DFT results

Within r2SCAN+rVV10, CoNi$_{2}$Si$_{6}$(100) surface in Immm (3.8 Å thick) is found to have a work function of 4.71 eV.
PbGeSSe(010) surface in Pmn2$_{1}$ (11.5 Å thick) was studied in MS2, where its ionization energy equals 3.56 eV.
ZrSiSe(100) surface in P4/nmm (3.6 Å thick) was studied in PBEsol, where its work function equals 4.65 eV.
AlB$_{2}$N$_{2}$P in Imm2 was studied in PET-MAD-S 1.6 (machine-learned potential), where its shear modulus (Hill average) equals 57.09 GPa and its Young's modulus (Hill average) equals 148.3 GPa.
Within PBE, Ti3Pt2NiGe3 in I-4m2 (remark: doubtful) is found to have a mean electron mass of 2.99 m_e.
KMgP in P4/nmm was studied in LDA, where its calculated widest gap near the Fermi level equals 1.622 eV and its calculated gap between filled and empty levels equals 1.622 eV.
The (11-20) surface of GaAl3N4 in P3m1 (4.7 Å film) was studied in PBE, where its ionization energy equals 5.39 eV.
Within PBEsol, fluorite-type Al$_{2}$Cu(110) surface (8.1 Å thick) is found to have a mean distance to the nearest neighbour of 2.476 Å, a distance between the film's outermost nuclei of 6.084 Å and a shortest distance between two atoms of 2.471 Å.
ordered W$_{0.5}$Mo$_{0.5}$N(100) surface in Imm2 (7.1 Å thick) was studied in PBEsol, where its density of states within about 0.2 eV of the Fermi level equals 0.653 states/eV per atom.
Within PBE0@PBE, t-barium tetrafluorostannate is found to have a calculated widest gap near the Fermi level of 5.178 eV and a calculated gap between filled and empty levels of 5.178 eV.
Within r2SCAN, the (10-10) surface of wurtzite ZnO in P63mc (11.2 Å film) is found to have a calculated band gap of 1.27 eV. When bulk ZnO (P63mc) is measured, the band gap is 3.37 eV (powder, 10 K, photoluminescence).
Within r2SCAN+D3(BJ)-ATM, ordered HfS$_{0.5}$SeTe$_{0.5}$ in P3m1 (remark: doubtful) is found to have a density of states within about 0.4 eV of the Fermi level of 0.121 states/eV per atom.